CrVO4 (space group Cmmm) (-1% uniaxial strain along [001]) was studied in DFT-PBE, where its volume equals 9.8 Å³/atom. Experiment gives unstrained CrVO4 (Cmcm) a volume of 11.38 Å³/atom (diffraction).
Within DFT-PBEsol, monoclinic O8 Si3 Zr1 (space group C2/m, monoclinic) is found to have a calculated band gap of 3.02 eV.
monoclinic Hf1 O8 Zr3 (space group C2/m, monoclinic) was studied in DFT-PBE, where its mean distance from the Zr site to its 6 nearest neighbours equals 2.117 Å.
Within r2SCAN+D3(BJ)-ATM, monoclinic zinc hexafluorostannate (space group Pm, monoclinic) is found to have an electron effective mass of 0.49 m_e.
Within DFT (r2SCAN), HfZrCN (space group Pmn21) (remark: doubtful: it includes the strain energy of another functional's geometry) is found to have an energy relative to the Pmm2 order of 10.55 meV/atom.
thortveitite-type indium digermanate (space group C2/m, monoclinic) (+5.4% shear deformation between [100] and [010]) was studied in DFT-PBEsol, where its hole mass (harmonic mean over directions) equals 1.184 m_e, its energy relative to the unstrained cell equals 5.720 meV/atom and its shear stress equals 2.598 GPa.
Within DFT-PBEsol, MgPbHfTiO6 (space group F-43m) is found to have an electron effective mass of 0.45 m_e.
InGaAl2O6 (space group R3) was studied in HSE06@PBE, where its calculated band gap equals 4.98 eV.
Within DFT-PBEsol, trigonal C5 Si1 (space group P3m1, trigonal) (biaxial ε∥ = -0.75%, (0001) plane) is found to have a lowest optical phonon at the zone centre (negative if imaginary) of 279.2 cm⁻¹, a mean electronic relative permittivity of 6.972, a long-wavelength refractive index (mean over directions) of 2.640 and a birefringence (extraordinary less ordinary index) of -0.008.
hexagonal Co6 Ge6 Ta1 (space group P6/mmm, hexagonal) (under uniaxial strain of +1% in the [1-100] direction) was studied in DFT-PBE, where its density of states within about 0.4 eV of the Fermi level equals 0.777 states/eV per atom, its energy relative to the unstrained cell equals 1.001 meV/atom and its uniaxial stress, positive in tension equals 2.523 GPa.
Within Stillinger-Weber (force field), monoclinic Cd3 Se4 Zn1 (space group Cm, monoclinic) (remark: without LO-TO splitting) is found to have a highest zone-center phonon of 308 cm-1.
Within PET-OMat-S (machine-learned potential), monoclinic Ag3 Bi1 In4 (space group Pm, monoclinic) is found to have a bulk modulus of 44 GPa.
Within PBEsol+D3(BJ), cubic mercury monochloride (space group Fm-3m, cubic) is found to have a volume of 24.1 Å³/atom. In the lab, HgCl (I4/mmm) shows a volume of 27.35 Å³/atom (diffraction).
cubic Ca1 O6 Sn2 Sr1 (space group Fm-3m, cubic) was studied in DFT-PBEsol, where its electron effective mass equals 0.21 m_e.
Within SevenNet-l3i5 (machine-learned potential), hexagonal Co4 Dy1 Fe1 (space group P-6m2, hexagonal) (biaxial ε∥ = -1%, (0001) plane) is found to have an energy relative to the unstrained cell of 1.667 meV/atom and a mean in-plane stress, positive in tension of -1.931 GPa.
AgIn (space group Pm-3m) (on the lattice of AgCd) was studied in r2SCAN+D3(BJ), where its density of states within about 0.2 eV of the Fermi level equals 0.343 states/eV per atom and its mean Fermi velocity equals 12.07 10⁵ m/s.
tetragonal Ca1 O4 Zn3 (space group I-42m, tetragonal) was studied in DFT-PBEsol, where its elastic constant C13 equals 115.6 GPa, its elastic constant C33 equals 130.5 GPa, its elastic constant C44 equals 48.16 GPa, its Poisson's ratio (Hill average) equals 0.392, its longitudinal speed of sound in a polycrystal equals 5.826 km/s and its transverse speed of sound in a polycrystal equals 2.456 km/s.
Within DFT-PBE, tetragonal Ce1 La1 Ni1 O4 (space group I4mm, tetragonal) (biaxial ε∥ = +1.5%, (001) plane) (remark: doubtful) is found to have a strain normal to the (001) plane of -1.483 %.
Within rev-vdW-DF2, CdZn6O7 (space group R3m) is found to have a calculated band gap of 0.20 eV.
Within DFT-PBE, rhombohedral Al1 La2 O6 Ru1 (space group R-3, rhombohedral) (under uniaxial strain of -1.5% in the [0001] direction) is found to have a volume of 11.8 Å³/atom.
Within DFT-PBEsol, trigonal Hf2 Mo1 N4 Zr1 (space group P3m1, trigonal) (under 5 GPa) is found to have a change in volume of -1.784 %.
tetragonal Ge2 O6 Sn1 Ti1 (space group P4/mmm, tetragonal) was studied in DFT-PBEsol, where its electron effective mass equals 0.28 m_e.
AgCrAs2O7 (space group C2) was studied in PBE+U, where its largest spin moment on one atom equals 2.950 μB.
monoclinic Co2 Ru1 Si4 Zr1 (space group Pm, monoclinic) (under 8 GPa) was studied in DFT-PBEsol, where its density of states within about 0.2 eV of the Fermi level equals 0.478 states/eV per atom.